Within HSE06, DyCuS2 (Pnma) is found to have an ε_inf of 6.39, a refractive index of 2.53, a birefringence of 0.136, a normal-incidence reflectivity from ε∞ of 0.188 and an electronic polarizability of 12.6 Å³ per formula unit.
Within HSE06, Fe2S3O12 (R-3) is found to have an ε_inf of 3.07, a refractive index of 1.75, a birefringence of 0.004, a normal-incidence reflectivity from ε∞ of 0.075 and an electronic polarizability of 21.5 Å³ per formula unit. When it is measured, the refractive index is 1.775 (powder, at 589 nm).
BiAgCaS3 (P21/m) was studied in r2SCAN, where its ε_inf equals 7.88, its ionic permittivity equals 44.3, its refractive index equals 2.81, its birefringence equals 0.288, its normal-incidence reflectivity from ε∞ equals 0.225 and its electronic polarizability equals 23.4 Å³ per formula unit.
Within r2SCAN and r2SCAN+rVV10, TlCl2 (I41/a) is found to have an ε_inf of 3.73, an ionic permittivity of 8.17, a refractive index of 1.93, a birefringence of 0.013, a normal-incidence reflectivity from ε∞ of 0.101 and an electronic polarizability of 10.4 Å³ per formula unit.
Within HSE06, Ru2SrO6 (P-31m) is found to have an ε_inf of 6.36, a refractive index of 2.52, a birefringence of 0.974, a normal-incidence reflectivity from ε∞ of 0.187 and an electronic polarizability of 18.9 Å³ per formula unit.
ZnMg2Se2S (Cmc21) was studied in r2SCAN, where its ε_inf equals 4.62, its ionic permittivity equals 2.81, its refractive index equals 2.15, its birefringence equals 0.026, its normal-incidence reflectivity from ε∞ equals 0.133 and its electronic polarizability equals 18.7 Å³ per formula unit.
Within HSE06, MoSc3O7 (C2221) is found to have an ε_inf of 4.86, a refractive index of 2.20, a birefringence of 0.091, a normal-incidence reflectivity from ε∞ of 0.141 and an electronic polarizability of 16.9 Å³ per formula unit.
Sr3C3Te (P-6m2) was studied in r2SCAN, where its ε_inf equals 5.40, its ionic permittivity equals 10.1, its refractive index equals 2.32, its birefringence equals 0.396, its normal-incidence reflectivity from ε∞ equals 0.159 and its electronic polarizability equals 24.1 Å³ per formula unit.
Within r2SCAN and r2SCAN+rVV10, CdSe (R3m) is found to have an ε_inf of 6.41, an ionic permittivity of 3.26, a refractive index of 2.53, a birefringence of 0.009, a normal-incidence reflectivity from ε∞ of 0.188 and an electronic polarizability of 8.72 Å³ per formula unit. Experiment gives CdSe (P63mc) a refractive index of 2.6 and a size of the birefringence of 0.019 (single crystal, positive uniaxial). Experiment gives CdSe (wurtzite, P63mc) an electronic permittivity of 5.98 (averaged).
Within HSE06, Mo2LaO7F (P2/c) is found to have an ε_inf of 3.33, a refractive index of 1.82, a birefringence of 0.214, a normal-incidence reflectivity from ε∞ of 0.085 and an electronic polarizability of 18.9 Å³ per formula unit.
MnNa6O4 (P63mc) was studied in HSE06, where its ε_inf equals 2.94, its refractive index equals 1.72, its birefringence equals 0.022, its normal-incidence reflectivity from ε∞ equals 0.069 and its electronic polarizability equals 13.9 Å³ per formula unit.
Within r2SCAN+U and HSE06, Mg2CrF6 (P42/mnm) (remark: has imaginary modes) is found to have an ε_inf of 2.08, a refractive index of 1.44, a birefringence of 0.014, a normal-incidence reflectivity from ε∞ of 0.033, an electronic polarizability of 6.50 Å³ per formula unit and a frequency of the highest polar LO mode of 609 1/cm.
Within r2SCAN, ZnLa2O4 (Pnma) is found to have an ε_inf of 3.88, an ionic permittivity of 10.9, a refractive index of 1.97, a birefringence of 0.038, a normal-incidence reflectivity from ε∞ of 0.107 and an electronic polarizability of 14.1 Å³ per formula unit.
LiInI4O12 (P-1) was studied in r2SCAN and r2SCAN+rVV10, where its ε_inf equals 3.93, its ionic permittivity equals 7.21, its refractive index equals 1.98, its birefringence equals 0.201, its normal-incidence reflectivity from ε∞ equals 0.109 and its electronic polarizability equals 31.3 Å³ per formula unit.
Within r2SCAN and r2SCAN+rVV10, BaTeS3 (Pnma) is found to have an ε_inf of 5.93, an ionic permittivity of 7.27, a refractive index of 2.44, a birefringence of 0.075, a normal-incidence reflectivity from ε∞ of 0.175 and an electronic polarizability of 20.9 Å³ per formula unit.
Within HSE06, ZnAuLaP2 (P3m1) is found to have an ε_inf of 17.0, a refractive index of 4.13, a birefringence of 0.230, a normal-incidence reflectivity from ε∞ of 0.372 and an electronic polarizability of 21.0 Å³ per formula unit.